DFT results

rhombohedral Bi₂Se₃, two-dimensional (2D) nanosheet, number of layers: 1 by DFT (LDA) => IP 6.14 eV
(110)-oriented Cd₃SeS₂ surface in Cmc2₁, 6.3 Å thick film by DFT-PBEsol => IP 6.01 eV
(010)-oriented ordered Ga₀.₇₅Al₀.₂₅P₀.₇₅As₀.₂₅ surface in Cm, 5.9 Å thick film by DFT (LDA) => IP 5.61 eV
GeBiSbTe₄ in R3m, two-dimensional (2D) nanosheet, number of layers: 1 by optB86b-vdW => IP 5.15 eV
Sb2Se2Te in R3m, sheet, 2 layers by r2SCAN+D4 (remark: doubtful) => IP 4.62 eV
Al2B3As5 in R3m, (11-20) surface, 5.4 Å film by DFT-PBEsol => IP 4.60 eV
(001)-oriented ordered Sn₀.₅Ge₀.₅O₂ surface in P2₁/c, 9.8 Å thick film by PBE+D3(BJ) => IP 7.51 eV
(001)-oriented B1 NaH surface, 16.8 Å thick film by DFT-PBE => IP 4.21 eV
(10-10)-oriented Mg₂CdZn₃O₆ surface in P31m, 5.0 Å thick film by DFT (LDA) => IP 5.84 eV
ZnTe in P63mc, (10-10) surface, 7.4 Å film by DFT-PBEsol => IP 5.18 eV; vs experimental value: ZnTe (F-43m): ionisation energy = 5.79 eV
ordered W₀.₅Mo₀.₅S₂ in Pm, two-dimensional (2D) nanosheet, number of layers: 1 by DFT-PBE => IP 5.80 eV
Sb2STe2 in R3m, sheet, 2 layers by HSE06@PBE (remark: doubtful) => IP 5.79 eV
(111)-oriented K₂PdCl₆ surface in Fm-3m, 23.0 Å thick film by HSE06@PBE => IP 7.86 eV
3R-MoS2 in R3m, sheet, 2 layers by DFT-r2SCAN (remark: doubtful) => IP 5.62 eV; vs experimental value: MoS2 (2H monolayer, P63/mmc): ionisation energy = 6.02 eV (monolayer, UPS)
Al₂O₃, (100)-oriented slab, ≈12 Å thick, Al → In substitution at the outermost Al sites by HSE06@PBE => IP 7.74 eV
(110)-oriented CsKO surface in F-43m, 7.0 Å thick film by DFT (LDA) => IP 2.58 eV
(110)-oriented alpha-CuInSe₂ surface, 8.3 Å thick film by DFT-PBE => IP 5.02 eV; vs experimental value: CuInSe2 (I-42d): ionisation energy = 5.65 eV (single crystal, (011) face, photoelectron spectroscopy)
BaCuP in P63/mmc, (11-20) surface, 6.1 Å film by DFT (LDA) => IP 3.43 eV
(010)-oriented TiPdSi₂ surface in Pmc2₁, 4.8 Å thick film by DFT-r2SCAN => IP 4.75 eV
ZrSnS₄ in P2/m, two-dimensional (2D) nanosheet, number of layers: 1 by TPSS => IP 6.62 eV
(100)-oriented ordered AlP₀.₆As₀.₄ surface in Imm2, 3.9 Å thick film by HSEsol => IP 6.40 eV
ordered MoS₁.₅Te₀.₅ in P2₁/m, two-dimensional (2D) nanosheet, number of layers: 1 by DFT-HSE06 (remark: doubtful) => IP 5.43 eV
CuInTe₂ in P-4m2, two-dimensional (2D) nanosheet, 5-layer-thick film by DFT-HSE06 => IP 4.78 eV
WS₂, neutral v_W defect in a sheet, supercell of 36 atoms by DFT-PBEsol => IP 5.63 eV
(111)-oriented vacancy-ordered double perovskite Rb₂TeCl₆ surface, 12.2 Å thick film by HSE06@PBE => IP 6.63 eV
(110)-oriented Rb₂NiF₆ surface in Fm-3m, 5.9 Å thick film by DFT-PBEsol => IP 7.67 eV
3R-MoSe2 in R3m, sheet, 5 layers by DFT (LDA) (remark: doubtful) => IP 4.94 eV
ordered W₀.₅Mo₀.₅Te₂ in Pmmn, two-dimensional (2D) nanosheet, 2-layer-thick film by rev-vdW-DF2 => IP 4.93 eV
(11-20)-oriented WZ InAs surface, 6.4 Å thick film by DFT-r2SCAN => IP 5.45 eV; vs experimental value: InAs (F-43m): ionisation energy = 5.31 eV (photothreshold)
(010)-oriented LiCaN surface in Pnma, 3.6 Å thick film by TPSS => IP 2.28 eV
P-AuBr, two-dimensional (2D) nanosheet, 5-layer-thick film by rSCAN => IP 5.62 eV
(11-20)-oriented ordered Mg₀.₄Cd₀.₆Te surface in R3m, 4.6 Å thick film by DFT-PBEsol => IP 5.61 eV